Computed values

Compound & Space group & System & Functional & Remark & Result & experiment \\
\hline
cubic Fe & Fm$\bar{3}$m, no. 225 & shear strain of +3.6% between the [001] and [110] directions & PBEsol+SOC & - & density of states within about 0.2 eV of the Fermi energy 1.636 states/eV per atom; largest local magnetic moment (spin contribution) 0.406 Bohr magnetons; maximum absolute site-resolved orbital moment m$_{orb}$ 0.010 Bohr magnetons & unstrained Fe (fcc, Fm-3m): ordered moment = 0.7 μB (for Fe, metastable fcc phase) \\
trigonal MnRe$_2$O$_8$ & P$\bar{3}$m1, no. 164 & +1% equibiaxial strain in (0001) & CAM-B3LYP & not the ground state & calculated E$_{gap}$ 6.49 eV & - \\
cubic MgZr$_3$As & Pm$\bar{3}$m, no. 221 & - & PBEsol & without LO-TO splitting & maximum zone-center phonon frequency (no LO-TO splitting) 393 cm-1 & - \\
trigonal W$_2$Mo$_2$S$_5$Te$_3$ & P3m1, no. 156 & -2.4% strain along [11$\bar{2}$0], no Poisson relaxation & HSE06+D3(BJ) & - & calculated E$_{gap}$ 0.60 eV & - \\
CoPt4 & I4/mmm & - & r²SCAN-L & - & calculated E$_{gap}$ 0.00 eV & - \\
triclinic C$_{16}$H$_{11}$N$_3$ & P$\bar{1}$, no. 2 & at p = 2 GPa & M08-SO & - & calculated E$_{gap}$ 4.59 eV & - \\
tetragonal YMn2Ga2 & P4/nmm, #129 & - & SevenNet-0 (machine-learned potential) & - & V/N 17.9 Å^3/atom & - \\
monoclinic HfPt$_2$Se$_4$Te$_2$ & Cm, no. 8 & -1% equibiaxial strain in (001) & HSE06+D3(BJ) & - & calculated minimum direct band gap 0.674 eV & - \\
monoclinic MoPt$_2$Te$_6$ & C2/m, no. 12 & - & HSE06 & - & net spin moment 0.28 μB per atom & - \\
rhombohedral PtCo & R$\bar{3}$m, no. 166 & using the PtRu cell parameters & LDA+SOC & - & density of states within about 0.2 eV of the Fermi energy 1.256 states/eV per atom; largest local magnetic moment (spin contribution) 1.849 Bohr magnetons; maximum absolute site-resolved orbital moment m$_{orb}$ 0.107 Bohr magnetons & PtCo (P4/mmm): ordered moment = 1.7 μB (for Co, on a powder) \\
Ti4CoZn3 & P4/mmm & - & r2SCAN & - & a 3.047 Å; unit cell dimension c 12.58 Å; density 6.350 g/cc; average nearest-neighbor distance 2.653 Å & - \\
YWF6 & Fm-3m & +1% biaxial strain in the (001) plane & PBEsol & - & V/N 18.6 Å^3/atom & - \\
orthorhombic BaCeGe$_2$ & Cmcm, no. 63 & - & PBEsol & - & calculated E$_{gap}$ 0.00 eV & - \\
triclinic Ca$_2$Se$_3$ & P$\bar{1}$, no. 2 & - & r²SCANh & - & calculated E$_{gap}$ 1.71 eV & - \\
hexagonal Cu$_6$Sn$_2$BiSb & P$\bar{6}$m2, no. 187 & - & rSCAN & doubtful: the k-mesh, or the interpolation on it, may be too coarse & density of states within about 0.2 eV of the Fermi energy 0.312 states/eV per atom & - \\
monoclinic Bi$_3$CrNbO$_9$ & P2$_1$, no. 4 & - & PBE+U & - & heat of formation -2.10 eV/atom & - \\